Computed values

r2SCAN+D4 gives marcasite-type ruthenium diphosphide a length of lattice vector a of 5.104 angstrom, a lattice parameter b of 5.888 angstrom and a length of lattice vector c of 2.885 angstrom. As measured, it has a = 5.117, b = 5.891, c = 2.871 Å (diffraction, on the paper's own axes).

HSEsol gives rutile cobalt(II) fluoride a length of lattice vector a of 4.649 angstrom and a length of lattice vector c of 3.150 angstrom. As measured, it has a = 4.7, c = 3.19 Å (rutile).

DFT (LDA) predicts that AlB2-type lutetium diboride [P6/mmm] has a length of lattice vector a of 3.181 angstrom and a length of lattice vector c of 3.621 angstrom. Experiment gives it a = 3.239, c = 3.694 Å (hexagonal AlB2 type, powder XRD).

DFT-r2SCAN predicts that samarium scandate (SmScO3) [Pnma] has a length of lattice vector a of 5.772 angstrom, a lattice parameter b of 7.969 angstrom and a length of lattice vector c of 5.516 angstrom. In the lab, it shows a = 5.758, b = 7.975, c = 5.531 Å (diffraction, on the paper's own axes).